Compound, Symmetry, System, Theory, Result, measured
L12 Ni3Fe, Pm-3m, -, r2SCAN meta-GGA, magnetic moment 1.3 Bohr magnetons per atom, "saturation moment per atom 1.22 μB (single crystal, 300 K, atomically ordered, volume magnetization)"
W2MoSi6, C222, -0.5% biaxial strain in the (001) plane, r2SCAN meta-GGA, energy relative to the unstrained structure 0.945 meV/atom; mean biaxial stress (tension positive) -2.295 GPa, -
Al4PSb3, Pmm2, -1% biaxial strain parallel to (001), DFT (PBEsol), energy relative to the unstrained structure 1.554 meV/atom; mean biaxial stress (tension positive) -0.916 GPa, -
VMoS4, P-6m2, -, WC, density of electronic states g(E) within roughly 0.2 eV on either side of the Fermi level 0.307 states/eV per atom; spin polarization around the Fermi energy -35.90 %; largest local spin magnetic moment μ_spin 0.739 μB, -
IrRuLi4O6, C2, -, DFT (PBE), largest local spin magnetic moment μ_spin 1.665 μB, -
Sn3GeO4, C2/m, at 4.5 GPa, rev-vdW-DF2, volume 15 Å³/atom, -
boron phosphide, P6_3/mmc, -, optB88-vdW, volume 16 Å³/atom, BP (F-43m): volume 11.68 Å³/atom (diffraction)
Al2Ti5C3 MAX phase, -, +1.5% biaxial strain parallel to (0001), revTPSS, density of electronic states g(E) within roughly 0.2 eV on either side of the Fermi level 0.309 states/eV per atom, -